Simulation summary

Compound & Symmetry & System & Theory & Remark & Cell volume per atom [Å^3/atom] & experiment \\
\hline
GaSc$_{3}$ & Immm & - & SevenNet-0 (machine-learned potential) & - & 21.6 & - \\
Cu$_{2}$AgFrS$_{2}$ & C2/m & - & GGA-PBEsol & - & 28.4 & - \\
LiRbH$_{2}$Br$_{2}$Cl$_{2}$ & C2 & ordering with C2 symmetry, 67% of pairs unlike & PET-MAD-S 1.6 (machine-learned potential) & - & 25.5 & - \\
CsRbCu2F6 & I422 & at 4 GPa & DFT-LDA & doubtful & 12.7 & - \\
ZnHgCd$_{2}$Se$_{4}$ & Pm & - & Stillinger-Weber (force field) & - & 26.5 & - \\
Ni$_{2}$Pt$_{3}$Fe$_{2}$ & Cm & (010)-plane biaxial strain: -3% & EAM (force field) & - & 12.0 & - \\
BiInRbH & R3m & - & r²SCAN & - & 32.4 & - \\
USiS & P4/nmm & - & r²SCAN & doubtful & 20.2 & volume 19.59 Å³/atom (diffraction) \\
ScSr$_{2}$O$_{3}$F & P4/nmm & - & SevenNet-l3i5 (machine-learned potential) & - & 15.6 & - \\
Ti$_{2}$YLiO$_{6}$ & R3 & uniaxial [11$\bar{2}$0] strain of +0.5% & PET-MAD-S 1.6 (machine-learned potential) & - & 10.9 & - \\
Cd2ZnS2Se & I4mm & - & DFT-LDA & - & 18.7 & - \\
Lu$_{2}$YLa$_{3}$O$_{9}$ & P3m1 & uniaxial [0001] strain of +0.5% & HSE & - & 14.7 & - \\
C$_{6}$H$_{8}$N$_{10}$O$_{10}$ & P$\bar{1}$ & (010)-plane biaxial strain: +0.8% & rVV10 & - & 10.1 & unstrained C6H8N10O10 (P-1): volume 10.11 Å³/atom (173 K, diffraction) \\
Sr$_{3}$TeS$_{6}$ & C2/m & - & SevenNet-0 (machine-learned potential) & - & 27.0 & - \\
PbMg$_{2}$SrTe$_{4}$ & P2/m & - & GGA-PBEsol & - & 30.2 & - \\
Ga3AlBAs5 & R3m & - & GGA-PBEsol & - & 20.9 & - \\
AlK$_{2}$F$_{6}$ & P$\bar{3}$m1 & - & OFR2 & - & 13.4 & - \\
Sc3CoGa3Ge2 & P-62m & - & HSE12s & - & 16.7 & - \\
Y3IrCuNiAl3 & P-62c & - & r²SCAN & - & 18.9 & - \\
In3Ga2AlP6 & Pm & at 3 GPa & GGA-PBEsol & - & 21.8 & - \\
In$_{4}$La$_{3}$Ge$_{2}$ & C2/m & - & HSEsol & - & 26.6 & - \\
CsCl-type magnesia & - & under 12 GPa pressure & GGA-PBEsol & - & 8.5 & MgO (Fm-3m) at ambient pressure: volume 9.34 Å³/atom (296 K, diffraction) \\
PdMoTiTa & P4mm & - & r²SCAN+rVV10 & - & 16.1 & - \\
B2 RhAl & Pm-3m & - & AM05 & - & 13.1 & - \\